r²SCAN gives orthorhombic RuB2 (Pmmn) (biaxial ε∥ = +2.4%, (001) plane) a lattice constant a of 2.940 Å, a lattice constant b of 4.752 Å, a lattice constant c of 3.999 Å, a density of 7.293 g/cm³, a mean distance to the nearest neighbour of 1.978 Å and a shortest distance from Ru to its first shell of neighbours of 2.154 Å. Measurements on RuB2 (Pmmn) find a = 2.865 Å (neutron powder diffraction, on the paper's own axes). Measurements on unstrained RuB2 (Pmmn) find a density of 7.567 g/cm³ (X-ray).